Simulation summary

When Sn2Ir2Cd (space group P-3m1, No. 164) is calculated with r2SCAN, the average volume per atom is 19.4 Å^3/atom.
We ran PET-OMat-S (machine-learned potential) on ScLaO3 (space group P21/m, No. 11) and found that its average volume per atom is 16.3 Å^3/atom. Experimentally, ScLaO3 (Pnma) has a volume of 13.31 Å³/atom (diffraction).
We ran TM on L10 PtCo (space group P4/mmm, No. 123) (-2% uniaxial strain along [001]) and found that its average volume per atom is 13.0 Å^3/atom. Experiment gives unstrained PtCo (P4/mmm) a volume of 13.34 Å³/atom (diffraction).
When MoW2Ta2 (space group C2/m, No. 12) is calculated with EAM (force field), the average volume per atom is 16.6 Å^3/atom.